Mn2In2Ge in P-3m1, (001) surface by r2SCAN meta-GGA -> surface formation energy 0.8 J/m2
LaGaOS₂ in #57 by r2SCAN meta-GGA -> V/N 19 Å3/atom
V₅SiB₂ in #140 by r2SCAN meta-GGA -> G 187 GPa, tensile modulus 445 GPa
CaPbTe₂ in #123 by r2SCAN+rVV10 -> E_form -1.2 eV per atom
Ti₂MoGe₆ in #21 by r2SCAN meta-GGA -> E_form -0.3 eV per atom
Rb₂Sb₄S₇ in #14 by HSE06 hybrid DFT -> computed band gap E_g 1.9 eV
CuBe₂GaTe₄ in #121 by r2SCAN+rVV10 -> V/N 25 Å3/atom
BiScO4 in P2/c, (101) surface by r2SCAN+rVV10 (remark: about 1.3 eV less on a face of like energy) -> depth of the conduction band minimum below the vacuum level in semilocal DFT 5.50 eV, depth of the valence band maximum below the vacuum level in semilocal DFT 7.09 eV
Y₆Al₂N in #225 by r2SCAN+rVV10 -> G 46 GPa, tensile modulus 112 GPa
scheelite-type strontium molybdate in #88 by r2SCAN meta-GGA -> V/N 15 Å3/atom; vs experiment: volume = 14.59 Å³/atom (diffraction)
NbV₂P in #63 by r2SCAN+rVV10 -> net magnetic moment μ 0.0 μB per atom
molybdenum digermanide (MoGe₂) in #62, (001) facet by r2SCAN meta-GGA -> CO adsorption energy (r2SCAN) -1.49 eV
As4S5 in P21/m, (110) surface by r2SCAN+rVV10 -> surface formation energy 0.2 J/m2
chalcopyrite zinc germanium phosphide in #122 by DD-r2SCANH with spin-orbit coupling -> computed band gap E_g 1.9 eV; vs experiment: band gap = 2.2 eV (chalcopyrite, 0 K, direct)
orthorhombic praseodymium scandate(100) surface by band alignment (HSE06, as a correction to r2SCAN) (remark: 4f levels left out) -> HSE06 conduction band offset relative to GaN 2.25 eV, valence-band discontinuity ΔE_v seen by holes from GaN (HSE06 hybrid functional) 0.66 eV, HSE06 limiting barrier height from GaN at the most stable surface 0.66 eV
NaSbSe₂ in #166 by r2SCAN+rVV10 -> theoretical density 4.96 g/cm3, energy relative to competing phases 23 meV/atom, cohesive energy (E_coh) 3.06 eV per atom; vs experiment: NaSbSe2 (β, NaCl type, high-temperature modification, Fm-3m): density = 4.68 g/cm³ (directly measured, not X-ray density)
BaLu₂Se₄ in #62 by r2SCAN meta-GGA -> V/N 28 Å3/atom; vs experiment: volume = 27.54 Å³/atom (293 K, diffraction)
Mg₂B in #164 by r2SCAN meta-GGA -> G 44 GPa, tensile modulus 109 GPa
epsilon1-copper germanide(001) surface in #59 by RPBE -> hydrogen adsorption energy calculated with the RPBE functional -0.09 eV, sulfur adsorption energy calculated with the RPBE functional -0.70 eV, RPBE adsorption energy difference E_ads(H) − E_ads(S) 0.62 eV
Co₃Ta₄Se₁₂ in #2 by r2SCAN+rVV10 -> layer exfoliation energy 21.75 meV/Å^2
1T-tantalum diselenide by r2SCAN+D4 -> G 27 GPa, tensile modulus 66 GPa
Mg₁₇AgAl₁₁ in #8 by r2SCAN meta-GGA -> bulk modulus 55 GPa
Ba3Pt2Zn2As4 in C2/m, neutral Ba vacancy by r2SCAN meta-GGA -> M_tot(with vacancy) − M_tot(pristine) 0.00 Bohr magnetons
HfZr₃O₈ in #121 by r2SCAN meta-GGA -> elongation of the Wulff polyhedron 1, equilibrium morphology flatness 1.19, weighted surface energy of the Wulff shape 1.36 J/m2, formation energy of a 5-nanometer particle -3.599 eV per atom, Wulff crystal sphericity 0.92
ZrNb₃C₄ in #166 by GGA-PBEsol -> computed band gap E_g 0.0 eV
GdSbTe₃ in #160 by r2SCAN+rVV10 -> interlayer sliding barrier 3.67 meV/Å^2
Sm3GaC in Pm-3m, (100) surface by r2SCAN meta-GGA -> surface formation energy 1.0 J/m2
MgAl2GeN4 in Pmn21 by an optimally tuned hybrid (PBE-based, with a spin-orbit correction) -> computed band gap indirectness (E_dir − E_g) from the optimally tuned hybrid 0.00 eV
magnesium sesquicarbide (Mg₂C₃) in #58 by HSE06 hybrid DFT -> computed band gap E_g 2.4 eV
ThRh₂In₂ in #36 by r2SCAN meta-GGA -> theoretical density 10.46 g/cm3, energy relative to competing phases 5 meV/atom, cohesive energy (E_coh) 5.05 eV per atom, N(E_F) 0.41 per eV per atom
realgar (tetraarsenic tetrasulfide), interstitial Cl atom by r2SCAN+rVV10, against HSE06's band edges -> donor level below the CBM 1.29 eV, acceptor CTL w.r.t. VBM 0.96 eV, ionization energy of the deepest defect level, measured from the nearer band edge 0.96 eV
MgHgSeS in #160, start: r²SCAN by G0W0 from r2SCAN -> minimum direct gap from r²SCAN-based G₀W₀ 1.48 eV, difference between the direct and fundamental band gaps (G0W0 from r2SCAN) 0.00 eV